formula & space group & system & theory & remark & result & measured \\
\hline
Co2GaAl & P4/mmm & - & DFT (LDA) & - & density of states N(E) averaged over approximately E$_F$ ± 0.2 eV 0.524 states/eV per atom; mean Fermi speed 2.598 10⁵ m/s & - \\
Co2Pd & Immm & -3% biaxial strain in the (001) plane & DFT-PBE & - & density of states N(E) averaged over approximately E$_F$ ± 0.2 eV 1.049 states/eV per atom; mean Fermi speed 2.928 10⁵ m/s; spin polarization around the Fermi energy -76.47 %; largest single-site spin moment (m$_{max}$) 1.756 Bohr magnetons & - \\
HfMoCN & P3m1 & - & DFT-PBEsol & - & density of states N(E) averaged over approximately E$_F$ ± 0.2 eV 0.353 states/eV per atom; mean Fermi speed 3.610 10⁵ m/s & - \\
LuRhCo & Imma & - & RPBE & - & density of states N(E) averaged over approximately E$_F$ ± 0.2 eV 1.085 states/eV per atom; spin polarization around the Fermi energy -20.39 %; largest single-site spin moment (m$_{max}$) 0.880 Bohr magnetons & - \\
NiAs-type MoN & P6$_3$/mmc & - & DFT-PBEsol & - & density of states N(E) averaged over approximately E$_F$ ± 0.2 eV 0.796 states/eV per atom; mean Fermi speed 3.680 10⁵ m/s & - \\
GeSi$_3$C$_3$Sn & P3m1 & pressure: 4.5 GPa & LDA (VWN) & - & density of states N(E) averaged over approximately E$_F$ ± 0.2 eV 0.232 states/eV per atom & - \\
LaMnCo & Imma & biaxial ε$_∥$ = +3%, (001) plane & LAK & - & density of states N(E) averaged over approximately E$_F$ ± 0.2 eV 0.763 states/eV per atom; spin polarization around the Fermi energy -41.25 %; largest single-site spin moment (m$_{max}$) 3.499 Bohr magnetons & - \\
rock-salt ScN & Fm$\bar{3}$m & - & DFT-PBEsol & - & density of states N(E) averaged over approximately E$_F$ ± 0.2 eV 0.029 states/eV per atom; Hill-averaged shear modulus G$_H$ 169.3 GPa; aggregate Young's modulus Y (VRH) 402.6 GPa; C$_{11}$ 437.5 GPa; C$_{12}$ 105.0 GPa; C$_{44}$ 171.4 GPa & - \\
Ge2BiGaTe5 & P3m1 & +3% uniaxial strain along [1-100] & rev-vdW-DF2 & doubtful: the cells may differ in a second way, such as a distortion that only some of them made, so their differences needn't come from the stated change & density of states N(E) averaged over approximately E$_F$ ± 0.2 eV 0.361 states/eV per atom; strain energy 1.117 meV/atom & - \\
Cd$_5$Sn & R32 & biaxial ε$_∥$ = -1%, (0001) plane & DFT-PBEsol & - & density of states N(E) averaged over approximately E$_F$ ± 0.2 eV 0.399 states/eV per atom & - \\
CrN & P63/mmc & - & DFT-PBEsol & - & density of states N(E) averaged over approximately E$_F$ ± 0.2 eV 0.709 states/eV per atom & - \\
Hf$_2$InC MAX phase & - & +1.2% strain applied along the [1$\bar{1}$00] axis & DFT-PBE & - & density of states N(E) averaged over approximately E$_F$ ± 0.2 eV 0.248 states/eV per atom; strain energy 2.010 meV/atom; uniaxial stress (tension positive) 2.949 GPa & - \\
Ge7C & P3m1 & - & GFN1-xTB (tight binding) & - & density of states N(E) averaged over approximately E$_F$ ± 0.2 eV 0.147 states/eV per atom & - \\
MnBi & P6$_3$/mmc & biaxial ε$_∥$ = -2.25%, (11$\bar{2}$0) plane & DFT (LDA) & - & density of states N(E) averaged over approximately E$_F$ ± 0.2 eV 0.957 states/eV per atom; mean Fermi speed 2.920 10⁵ m/s; spin polarization around the Fermi energy -37.77 %; largest single-site spin moment (m$_{max}$) 2.785 Bohr magnetons; strain energy 7.009 meV/atom; average in-plane stress (tensile positive) -2.134 GPa & MnBi (P63/mmc): ordered moment 3.9 μB (for Mn, at 5 K, by neutron diffraction, on a single crystal) \\
Sr$_2$RuNbO$_6$ & P4/mmm & pressure: 1.5 GPa & DFT-PBEsol & - & density of states N(E) averaged over approximately E$_F$ ± 0.2 eV 0.305 states/eV per atom; spin polarization around the Fermi energy 3.72 %; largest single-site spin moment (m$_{max}$) 0.071 Bohr magnetons & - \\
NbTaRuCo$_5$ & Pmm2 & pressure: 7.5 GPa & WC & - & density of states N(E) averaged over approximately E$_F$ ± 0.2 eV 0.961 states/eV per atom & - \\
PdTeSe & P3m1 & - & DFT (LDA) & - & density of states N(E) averaged over approximately E$_F$ ± 0.2 eV 0.458 states/eV per atom; mean Fermi speed 5.807 10⁵ m/s & - \\
MgFeO$_2$ & R$\bar{3}$m & biaxial ε$_∥$ = +1.6%, (0001) plane & DFT-PBE & - & density of states N(E) averaged over approximately E$_F$ ± 0.2 eV 0.458 states/eV per atom; mean Fermi speed 2.046 10⁵ m/s; spin polarization around the Fermi energy -100 %; largest single-site spin moment (m$_{max}$) 3.556 Bohr magnetons & - \\
ScCuCdAl & F$\bar{4}$3m & lattice parameters set to ScAuCdAl values & DFT-PBEsol & - & density of states N(E) averaged over approximately E$_F$ ± 0.2 eV 0.391 states/eV per atom; mean Fermi speed 6.247 10⁵ m/s & - \\
alpha-SnO & P4/nmm & -1.5% biaxial strain in the (001) plane & PBE+D3 & - & density of states N(E) averaged over approximately E$_F$ ± 0.2 eV 0.029 states/eV per atom; strain energy 4.213 meV/atom; average in-plane stress (tensile positive) -2.437 GPa & - \\
VSiC$_2$ & P6$_3$mc & -1.5% strain applied along the [1$\bar{1}$00] axis & DFT-r2SCAN & - & density of states N(E) averaged over approximately E$_F$ ± 0.2 eV 0.467 states/eV per atom; strain energy 2.806 meV/atom; uniaxial stress (tension positive) -5.422 GPa & - \\
InBP$_2$ & P$\bar{4}$m2 & - & WC & - & density of states N(E) averaged over approximately E$_F$ ± 0.2 eV 0.067 states/eV per atom & - \\
MoRu2Ni & P-6m2 & - & WC & - & density of states N(E) averaged over approximately E$_F$ ± 0.2 eV 1.407 states/eV per atom; mean Fermi speed 2.860 10⁵ m/s & - \\
Ni & Fd$\bar{3}$m & pressure: 4.5 GPa & DFT (LDA) & - & density of states N(E) averaged over approximately E$_F$ ± 0.2 eV 2.029 states/eV per atom; spin polarization around the Fermi energy -58.79 %; largest single-site spin moment (m$_{max}$) 0.463 Bohr magnetons; enthalpy difference with respect to the hcp phase 274.4 meV/atom & Ni (Fm-3m) at ambient pressure: ordered moment 0.62 μB (for Ni, neutron scattering) \\
L10 FePd & - & - & DFT-PBEsol & - & density of states N(E) averaged over approximately E$_F$ ± 0.2 eV 0.638 states/eV per atom; mean Fermi speed 4.846 10⁵ m/s; spin polarization around the Fermi energy -56.02 %; largest single-site spin moment (m$_{max}$) 2.868 Bohr magnetons & ordered moment 3.01 μB (for Fe, extrapolated from room temperature to 0 K, by neutron diffraction) \\
SrNi$_2$Ge$_2$ & I4/mmm & lattice parameters set to LaNi$_2$Ge$_2$ values & DFT-PBEsol & - & density of states N(E) averaged over approximately E$_F$ ± 0.2 eV 0.637 states/eV per atom; polarization-averaged intraband plasma energy 5.233 eV; intraband plasma frequency ω$_p$ (E ∥ ab) 5.246 eV; Drude plasma energy ħω_p along the c axis 5.207 eV; product of resistivity and electron mean free path, averaged over directions 9.757 10⁻¹⁶ Ω m²; in-plane ρλ product 9.167 10⁻¹⁶ Ω m² & - \\
MnFePt$_6$ & P4/mmm & biaxial ε$_∥$ = +0.8%, (100) plane & DFT-PBE & - & density of states N(E) averaged over approximately E$_F$ ± 0.2 eV 0.808 states/eV per atom; spin polarization around the Fermi energy 2.84 %; largest single-site spin moment (m$_{max}$) 3.808 Bohr magnetons & - \\
HfWN$_2$ & P$\bar{6}$m2 & - & DFT (LDA) & - & density of states N(E) averaged over approximately E$_F$ ± 0.2 eV 0.240 states/eV per atom; mean Fermi speed 2.868 10⁵ m/s & - \\
Sn4S5Te2Se & - & sheet & DFT-PBE & - & density of states N(E) averaged over approximately E$_F$ ± 0.2 eV 0.162 states/eV per atom & - \\
FeSi-type AuBe & - & - & DFT-r2SCAN & - & density of states N(E) averaged over approximately E$_F$ ± 0.2 eV 0.223 states/eV per atom & - \\
Ge$_2$Si$_3$C$_3$Sn$_2$ & R3m & - & optB88-vdW & - & density of states N(E) averaged over approximately E$_F$ ± 0.2 eV 0.168 states/eV per atom & - \\
PtPd3Ge4 & Pm & -3% biaxial strain in the (001) plane & MS2 & - & density of states N(E) averaged over approximately E$_F$ ± 0.2 eV 0.307 states/eV per atom & - \\